GdNbVN4 (space group Amm2)
functional: r2SCAN
compression modulus: 205 GPa

Tl2HgSe4 (space group Cmc21, No. 36)
functional: r2SCAN+rVV10
V/N: 29.4 Å^3/atom

rock salt rubidium chloride
functional: PBEsol, fully quasi-harmonic
PBEsol orientation-averaged coefficient of linear thermal expansion α at room temperature in the full quasiharmonic approximation: 53.4 ppm/°C
expt.: linear thermal expansion coefficient = 35.5 10⁻⁶/K (rocksalt, 293 K)

beryllium carbonate (space group C2221, No. 20)
functional: r2SCAN0
calculated energy band gap: 10.86 eV

BaSrRh4As4 (space group P4/mmm, No. 123)
functional: r2SCAN
V/N: 20.6 Å^3/atom

K2FeVO5 (space group P21, No. 4)
functional: r2SCAN+U
maximum local magnetic moment: 3.69 μB
magnetic polarization J: 0.00 T
energy by which FM order is favored over the best competing order: -199 meV per magnetic atom

Ba2NiTaO6 (space group R-3m, No. 166)
functional: r2SCAN
calculated smallest valence-to-conduction band separation at the same k-point: 1.38 eV

SrB2C2 (space group I4/mcm)
functional: r2SCAN
calculated smallest valence-to-conduction band separation at the same k-point: 0.46 eV

Fe4NiZnB4 (space group Pmm2, No. 25)
functional: r2SCAN
calculated energy band gap: 0.00 eV

TaReSi (space group Ima2, No. 46)
functional: PBE
volumetric mass density: 14.47 g/cc
formation energy ΔE_cp relative to the most competing phases: -33 meV atom⁻¹
E_coh per atom: 7.34 eV/atom
N(E_F): 0.35 per eV per atom

PbYCl5 (space group P212121, No. 19)
functional: r2SCAN+rVV10
volumetric mass density: 4.16 g/cc
E_coh per atom: 4.16 eV/atom

Y5Ga3 (space group P63/mcm)
functional: PBE
total magnetic moment per atom: 0.00 μ_B/atom

CuSe2Cl (space group I212121, No. 24)
functional: r2SCAN+rVV10
volumetric mass density: 4.37 g/cc
formation energy ΔE_cp relative to the most competing phases: 17 meV atom⁻¹
E_coh per atom: 3.07 eV/atom

Li3CuCr8Se16 (space group P-4m2, No. 115)
functional: r2SCAN
formation energy per atom: -0.86 eV/atom

EuZnSn (space group Imm2, No. 44)
functional: r2SCAN+rVV10
total magnetic moment per atom: 0.00 μ_B/atom

LaInTe2 (space group Pmmn)
functional: HSE06
volumetric mass density: 6.76 g/cc
formation energy ΔE_cp relative to the most competing phases: -1 meV atom⁻¹

silver copper sulfide (space group P63/mmc, No. 194)
functional: r2SCAN
volumetric mass density: 6.82 g/cc
formation energy ΔE_cp relative to the most competing phases: 72 meV atom⁻¹
E_coh per atom: 3.36 eV/atom
N(E_F): 0.03 per eV per atom
expt.: AgCuS (stromeyerite, Cmcm): density = 6.26 g/cm³ (calculated from X-ray cell)

TiOF2 (space group I41)
functional: r2SCAN
V/N: 18.6 Å^3/atom

PdCu4 (space group P42/m, No. 84)
functional: r2SCAN
V/N: 12.2 Å^3/atom
expt.: volume = 12.44 Å³/atom (diffraction)

RbKO (space group Pnma, No. 62), gap: HSE06, wavelength: 589, thickness: 500
functional: r2SCAN+rVV10 with independent particles and HSE06's gap, at 589 nm
sub-direct-gap refractive index n(589 nm): 1.82
refractive-index anisotropy Δn at 589 nm (when below the direct energy gap): 0.032

Cs2SiTe3 (space group C2/m, No. 12)
functional: PBE
V/N: 50.3 Å^3/atom

Na2ZnSiTe4 (space group I-4)
functional: HSEsol
formation energy per atom: -0.59 eV/atom

potassium bisulfate (space group P212121, No. 19)
functional: r2SCAN
V/N: 14.2 Å^3/atom
expt.: KHSO4 (Pbca): volume = 13.96 Å³/atom (294 K, diffraction)

Ti5InC4 (space group R3m, No. 160)
functional: r2SCAN
compression modulus: 187 GPa